DFT results

Q: What does PBEsol+SOC give for tetragonal Pt8Sn [I4/mmm]?
A: The density of states within about 0.2 eV of the Fermi energy is 0.980 states/eV per atom.

Q: What does DFT (PBEsol) give for RhCu2Al4 [I4/mmm]?
A: The electrical resistivity at 300 K is 12.9 μΩ cm.

Task: estimate the r2SCAN meta-GGA result for tetragonal CaYS2 [P4/mmm].
Answer: Debye temperature Θ_D from the average sound velocity 449.8 K

Task: estimate the r²SCAN0 result for La2S2Te [Immm].
Answer: computed band gap 3.67 eV

Task: estimate the r²SCAN+D4 result for orthorhombic GaSBr [Pmn2_1].
Answer: computed E_g (direct) 2.676 eV

Task: estimate the SevenNet-0 (machine-learned potential) result for Ca4PSbO [I4mm].
Answer: volume per atom 24.3 A^3/atom

Task: estimate the r²SCAN+D3(BJ) result for tetragonal Hf2SiPTe2 [P-4m2].
Answer: minimum optical phonon frequency ω_min at the Γ point (imaginary modes negative) 60.99 cm^-1

Q: What does HISS give for orthorhombic CsKPdI4 [Pmmm]?
A: The hole eff. mass (directional harmonic avg.) is 0.862 m_0, the G_VRH is 4.37 GPa, the E_VRH is 11.15 GPa, the maximum zone-centre vibrational frequency of the computational cell is 213.0 cm^-1, the Poisson's ratio (Hill) is 0.276 and the polycrystalline longitudinal elastic wave velocity v_l is 1.897 km s⁻¹.

Task: estimate the AM05 result for cubic MgScRhSn [F-43m] (remark: doubtful).
Answer: avg. Fermi velocity v_F 5.870 10⁵ m/s

Q: What does GFN1-xTB (tight binding) give for luzonite-type InGa3N4 (+1% strain applied along the [110] axis)?
A: The E(ε) − E(0) is 0.525 meV per atom and the uniaxial stress σ (positive in tension) is 1.212 GPa.

Task: estimate the SevenNet-l3i5+D3(BJ) (machine-learned potential) result for In2SnSi3O11 [P1].
Answer: G_VRH 28.68 GPa, E_VRH 73.10 GPa and Poisson's ratio (Hill) 0.275

Task: estimate the DFT-LDA result for hexagonal YAl2 [P6/mmm] ((0001)-plane biaxial strain: -1%).
Answer: volume per atom 19.8 A^3/atom

Task: estimate the B3LYP result for orthorhombic BN [Fmm2].
Answer: computed band gap 5.11 eV
Experimentally, BN (phase not stated) has a band gap of 5.8 eV (298 K).

Task: estimate the PET-OMat-S (machine-learned potential) result for rhombohedral Cd4HgSSe4 [R3m].
Answer: bulk modulus K 45 GPa

Task: estimate the PET-OMAD-S (machine-learned potential) result for t-ZrO2.
Answer: volume per atom 11.1 A^3/atom
In experiments on it, the volume is 11.16 Å³/atom (diffraction).

Q: What does DFT (PBEsol) give for Hf2TiSnC4 [P3m1]?
A: The minimum optical phonon frequency ω_min at the Γ point (imaginary modes negative) is 66.00 cm^-1.

Task: estimate the r2SCAN meta-GGA result for cubic Sn3InO [Pm-3m] ((001)-plane biaxial strain: -1%).
Answer: volume per atom 22.8 A^3/atom

Task: estimate the TM result for Al4NPAs2 [P-42m] (-2% biaxial strain in the (001) plane).
Answer: density of states within about 0.2 eV of the Fermi energy 0.046 states/eV per atom, E(ε) − E(0) 6.793 meV per atom and average in-plane stress (σ_xx + σ_yy)/2 (tensile > 0) -3.007 GPa

Q: What does r2SCAN meta-GGA give for tetragonal VPd7 [I4/mmm] (+1% strain applied along the [110] axis)?
A: The minimum optical phonon frequency ω_min at the Γ point (imaginary modes negative) is 96.42 cm^-1.

Task: estimate the PET-OMat-S (machine-learned potential) result for orthorhombic TaNbCo4B4 [Cmmm].
Answer: S-wave velocity of the polycrystalline material 4.070 km s⁻¹ and Debye temperature Θ_D from the average sound velocity 631.9 K

Task: estimate the DFT (PBEsol) result for monoclinic Li3POSe3 [Cm] (remark: without LO-TO splitting).
Answer: highest Γ-point phonon frequency 892 cm^-1

Task: estimate the HSE06 hybrid DFT result for Ca3InN [Pm-3m].
Answer: volume per atom 24.1 A^3/atom

Q: What does r²SCAN+D4 give for α-AgGaO2 [R-3m]?
A: The computed band gap is 1.12 eV.
When it is measured, the band gap is 2.38 eV (α, delafossite).

Task: estimate the r2SCAN meta-GGA result for monoclinic Ba2Mg2TeSe3 [Pm].
Answer: average bond length from Te to its 3 closest atoms 2.982 angstrom and average bond length from Se to its 3 closest atoms 2.868 angstrom